DFT results

When the Cd2HgSeTe2 (010) surface (Imm2, #44) (thickness t = 9.2 Å) is calculated with DFT-LDA, the EA is 4.39 eV.

When the Si2As2O (010) surface (Cmc2_1, #36) (thickness t = 12.6 Å) is calculated with DFT (PBEsol), the EA is 4.53 eV.

We ran DFT (PBE) on a neutral O vacancy defect (Vac_O) in infinite-layer CaCuO2 (32-atom supercell) and found that its maximum host-atom displacement is 0.150 Å.

We ran PET-OMat-S (machine-learned potential) on the neutral H interstitial (H_i) in Mg (Fm-3m, #225) (36 atoms per supercell, pure elements as reference) and found that its formation energy E_f is 0.09 eV.

When β-Si3N4 (P63/m) is calculated with DFT (PBEsol), the theoretical VBM–CBM gap is 4.19 eV. When Si3N4 (amorphous) is measured, the band gap is 5.0 eV (298 K).

When the beta-Ga2O3 (100) surface (C2/m, #12) (thickness t = 6.1 Å) is calculated with RPBE, the theoretical VBM–CBM gap is 2.11 eV. In experiments on bulk Ga2O3 (β, C2/m), the optical gap is 4.7 eV (single crystal, (100) face, UV transmission).

We ran r2SCAN+rVV10 on an Al-on-Ge substitution (Al_Ge) (site 3 of 4) in ordered GeS0.25Se0.75 (Pm, #6) (substitution level 1/16) and found that its net μ_spin per cell is 1 μB and its maximum site-projected spin moment is 0.176 μB.

We ran optB88-vdW on ordered Cd0.25Mg0.25Hg0.5S0.25Te0.75 (Pm, #6) and found that its atomic volume is 32.2 A^3/atom.

We ran AM05 on a Zn-on-Si substitution (Zn_Si) in ordered TiSi0.5Ge0.5 (Pmmm, #47) (substitution level 1/8) and found that its density of states within about 0.4 eV of the Fermi energy is 0.637 states/eV per atom.

We ran HSE06 hybrid DFT on TiO2 (P6_222, #180) and found that its theoretical VBM–CBM gap is 5.08 eV. Experiment gives TiO2 (phase not stated) a band gap of 3.1 eV (298 K).

When an As-on-Ge substitution (As_Ge) in WGeSi (C2/m, #12) (substitution level 1/12) is calculated with r2SCAN meta-GGA, the substitutional energy is 0.39 eV.

When antiferrodistortive SrTiO3 is calculated with DFT (PBEsol), the mean electronic dielectric constant ε∞ is 6.374 and the orientationally averaged refractive index in the long-wavelength limit is 2.525. In experiments on SrTiO3 (Pm-3m), the refractive index is 2.3977 (at 610 nm). In experiments on SrTiO3 (perovskite, Pm-3m), the electronic permittivity is 5.2.

We ran HSE06@PBE on the (110) surface of vacancy-ordered double perovskite Cs2SnCl6 (Fm-3m) (11.0 Å film) and found that its theoretical VBM–CBM gap is 4.07 eV. In experiments on bulk Cs2SnCl6 (Fm-3m), the optical gap is 4.89 eV (powder, diffuse reflectance).

When ordered Hf0.5Zr0.5I4 (P2, #3) is calculated with PET-MAD-S 1.6+D3(BJ) (machine-learned potential), the K0 is 12 GPa.

When a neutral Sn-on-Mg antisite in a sheet of SnMgTiTe4 (28-atom cell, from the pure elements) is calculated with r2SCAN meta-GGA (remark: doubtful: it includes the strain energy of another functional's geometry), the formation energy E_f is 0.71 eV.

When the PtCuAl4 (101) surface (P4/mmm, #123) (thickness t = 10.1 Å) is calculated with PET-MAD-S 1.6 (machine-learned potential), the surface energy γ is 1.23 J/m².